Calculated properties

Formula & Space group & Case & measured & Method & Result \\
\hline
Ni2Si & Pnma & +2% uniaxial strain along [010] & unstrained Ni2Si (Pnma): volume = 10.92 Å³/atom (diffraction) & PET-OMat-S (machine-learned potential) & volume 11.0 Å³/atom \\
cadmium selenide (CdSe) & P4₂/mnm & (100)-plane biaxial strain: +4.5%, cell clamped out of plane & - & PET-OMat-S (machine-learned potential) & energy relative to the unstrained cell 34.25 meV/atom; mean in-plane stress, positive in tension 3.498 GPa \\
L21 Ni₂CuSn & - & +3% uniaxial deformation along [110], cell otherwise fixed & - & HSE03 & density of states within about 0.2 eV of the Fermi level 0.405 states/eV per atom; mean Fermi velocity 8.354 10⁵ m/s; energy relative to the unstrained cell 8.721 meV/atom; uniaxial stress, positive in tension 6.870 GPa \\
Pd₈SeS & P4̄ & +1.6% uniaxial deformation along [100], cell otherwise fixed & - & DFT (PBEsol) & density of states within about 0.2 eV of the Fermi level 0.496 states/eV per atom; energy relative to the unstrained cell 2.787 meV/atom; uniaxial stress, positive in tension 3.683 GPa \\
CuCd₂ScTe₄ & I4̄2m & - & - & HSE06 hybrid DFT & computed smallest direct gap 2.264 eV; shear modulus (Hill average) 12.50 GPa; Young's modulus (Hill average) 34.09 GPa; elastic constant C11 52.80 GPa; elastic constant C12 35.68 GPa; elastic constant C13 36.33 GPa \\
TaRh2 & Cmmm & -0.75% biaxial strain in the (100) plane & - & PBEsol+DMFT & largest lasting moment of a d shell in the paramagnet 0.043 μB; largest instantaneous moment of a d shell 1.255 μB; mass enhancement of the quasiparticles 1.088 \\
CrFe₂AuN & P4/mmm & - & - & DFT (PBEsol) & net moment 1.22 μB/atom \\
Mg2ZnAl & Amm2 & - & - & DFT (PBEsol) & bulk modulus 54 GPa \\